Sc9In3N2 [P4/mmm], (201) surface by r2SCAN+rVV10 -> surface energy σ 1.67 J m⁻²
Cs16TlAg7Nd8Br48 [Fm-3m, no. 225] by HSEsol -> cell volume per atom 36.9 Å³/atom
Pd3Sb [Pmmn, no. 59] by DFT (r2SCAN) -> net magnetic moment μ 0.00 Bohr magnetons per atom
Zn3V2O8 [Cmce] by an optimally tuned hybrid with spin-orbit coupling -> calculated electronic band gap 4.70 eV [measured: band gap = 2.96 eV (powder, UV-vis absorption edge with integrating sphere)]